DFT results

t-Se | HSE06+D3(BJ) | calculated E_g (direct): 1.685 eV [experiment: smallest direct gap 1.95 eV (at an unstated temperature)]
AgI₅Zn₂ (P1), at 4.5 GPa | mTASK | calculated E_g (direct): 3.638 eV
SSeSi (C2/m), -4.5% biaxial strain in the (001) plane, other dimensions held | HSE06+D3 | calculated E_g (direct): 3.625 eV | strain energy E_s: 24.47 meV per atom | mean in-plane stress σ_∥ (positive = tensile): -3.289 GPa
Br₂F₄Rb₂S (I4/mmm) | SCAN0 | calculated E_g (direct): 2.743 eV
BaBiCdF (P4/nmm), on the lattice of BaMgBiF | DFT-HSE06 | calculated E_g (direct): 0.832 eV
AgInS₄Zn₂ (I4̄2m) | DFT-HSE06 | calculated E_g (direct): 2.179 eV | hole effective mass m_h* harmonically averaged over directions: 0.429 m₀
N2O (Pnma) | evGW0@PBEsol | calculated E_g (direct): 11.39 eV
Li₂P₂PbSr (P3̄m1) | DFT-PBEsol | calculated E_g (direct): 0.729 eV
AsCa₄OSb (I4mm), +0.8% biaxial strain in the (100) plane | GW (G₀W₀@PBE) | calculated E_g (direct): 2.451 eV
AgAt₄In (I4̄), -1.6% biaxial strain in the (001) plane | r²SCAN0+SOC | calculated E_g (direct): 2.014 eV
CdMg₂Te₄Zn (I4̄2m) | TASK | calculated E_g (direct): 2.954 eV
Ga3AlPAs3 (Pmm2), +0.5% biaxial strain in the (001) plane | mBEEF (remark: doubtful: the cell may not be fully relaxed) | calculated E_g (direct): 1.424 eV
LaO₈ScTa₂ (C2), -1% biaxial strain in the (100) plane | GW (G₀W₀@HSE06) | calculated E_g (direct): 6.045 eV
CuAgSe4O10 (P-1) | HISS | calculated E_g (direct): 2.622 eV | largest local spin magnetic moment μ_spin: 0.775 Bohr magnetons
Cs₄Pt₂S₂SeTe (Cm) | DFT-HSE06 | calculated E_g (direct): 2.361 eV
As₄Si₃ (P4̄3m) | DFT-HSE06 | calculated E_g (direct): 1.060 eV